Formula & Symmetry & Theory & Remark & Magnetic moment per atom [Bohr magnetons per atom] & measured \\
\hline
AsLi$_{3}$Na$_{6}$ & Pmmn, #59 & DFT-PBE & - & 0.00 & - \\
BeCu$_{2}$Se$_{4}$Si & Pc, #7 & DFT-r2SCAN & - & 0.00 & - \\
NbPV & Pnma, #62 & DFT-PBE & - & 0.00 & - \\
Rb2TlPBr6 & Fm-3m & DFT-r2SCAN & - & 0.00 & - \\
BrCuO$_{2}$Sr$_{2}$ & R$\bar{3}$m, #166 & DFT-PBE & - & 0.00 & - \\
PrOI & P4/nmm & rev-vdW-DF2 & 4f moments left out & 0.00 & - \\
Nb$_{2}$Np$_{2}$O$_{12}$Pu$_{3}$ & C2/m, #12 & DFT-r2SCAN & - & 0.13 & - \\
NaF & I41md & r2SCAN+rVV10 & - & 0.00 & - \\
NaO$_{6}$OsU & Cm, #8 & DFT-r2SCAN & - & 0.00 & - \\
Ag$_{4}$F$_{5}$Li$_{3}$ & P$\bar{3}$m1, #164 & DFT-r2SCAN & - & 0.00 & - \\
PrPt & Cmcm, #63 & DFT-r2SCAN & 4f moments left out & 0.00 & - \\
RbKMnFe$_4$O$_9$ & P$\bar{1}$, triclinic & r2SCAN+U & - & 0.19 & - \\
schreibersite (triiron phosphide) & - & DFT-r2SCAN & - & 1.74 & saturation moment per atom 1.38 μB \\
FeSn$_{2}$Zr$_{5}$ & I4/mcm, #140 & DFT-r2SCAN & - & 0.15 & - \\
spinel cobalt manganite & - & r2SCAN+rVV10 & - & 0.71 & CoMn2O4 (spinel): saturation moment per atom 0.014 μB (4 K) \\
B$_{2}$Ni$_{2}$TaW & P2$_{1}$/m, #11 & DFT-r2SCAN & - & 0.00 & - \\
FeMn$_{2}$O$_{6}$Sb & R3, #146 & DFT-r2SCAN & - & 0.50 & FeMn2O6Sb (ilmenite-type, Fe/Sb disordered, R-3): saturation moment per atom 0.435 μB (ceramic, 10 K, SQUID magnetometry) \\
AlCrO$_{4}$V & Imma, #74 & r2SCAN+U & - & 0.00 & - \\
Li$_{5}$PdSb$_{2}$ & Pn$\bar{3}$m, #224 & DFT-r2SCAN & - & 0.00 & - \\
B$_{2}$BeS$_{4}$ & I$\bar{4}$2m, #121 & DFT-r2SCAN & - & 0.00 & - \\
Cs$_{2}$Te$_{3}$Ti & Cmcm, #63 & r2SCAN+rVV10 & - & 0.00 & - \\
Li2BC5 & Cmcm & DFT-PBE & - & 0.00 & - \\
Cu$_{3}$MnPd$_{4}$ & Im$\bar{3}$m, #229 & DFT-r2SCAN & - & 0.00 & - \\
CoMnO$_{2}$ & R$\bar{3}$m, #166 & r2SCAN+U & - & 0.00 & - \\